| formula | symmetry | case | method | remark | result | measured |
|---|---|---|---|---|---|---|
| iron cobalt boride (FeCoB2) | P21/m | - | r2SCAN+rVV10 | - | magnetic moment 0.3 μ_B/atom | - |
| ordered Ca0.5Sr0.5F2 | R-3m | - | HSE06@PBE | - | theoretical direct gap Eg,dir 9.311 eV | - |
| GeZn2O3 | P3m1 | - | r2SCAN | - | V/N 14 A^3/atom | - |
| ordered MoSe0.75Te1.25 | Pm | - | PBE | doubtful: it includes the strain energy of another functional's geometry | formation energy -0.4 eV atom⁻¹ | - |
| dhcp Al | - | - | CHGNet 0.3.0 (machine-learned potential) | - | V/N 17 A^3/atom | Al (Fm-3m): volume 16.60 Å³/atom (diffraction) |
| scandium aluminum indium nitride (Sc5AlIn2N8) | P2 | -0.75% (001) biaxial strain | PBE | - | me* 0.45 mₑ | - |
| CoNiGeSi | P21 | +0.8% biaxial strain in the (001) plane | WC | - | electronic DOS in a window of about ±0.2 eV centered on the Fermi energy 0.466 states/eV per atom; E_strained − E_unstrained 1.352 meV/atom; mean in-plane stress (negative in compression) 2.132 GPa | - |
| layered LiCoO2 | R-3m | - | revPBE | - | V/N 9 A^3/atom | volume 8.06 Å³/atom (diffraction) |
| L21 Ni2MnSn | - | - | PBEsol | - | magnetic moment 1.0 μ_B/atom | saturation moment per atom 0.97 μB (low-temperature magnetization) |
| intermetallic NbW | Cmmm | under uniaxial strain of -0.75% in the [010] direction | optB88-vdW | without LO-TO splitting | maximum zone-center phonon frequency (no LO-TO splitting) 226 1/cm | - |
| intermetallic Co2NiFe | I4/mmm | - | EAM (force field) | - | wavenumber of the lowest-lying optical phonon at the Brillouin zone centre (negative if imaginary) 193.3 1/cm | - |
| yttrium scandium titanium oxide (Y2ScTiO6) | I4/m | - | MACE-MPA-0 (machine-learned potential) | - | V/N 12 A^3/atom | - |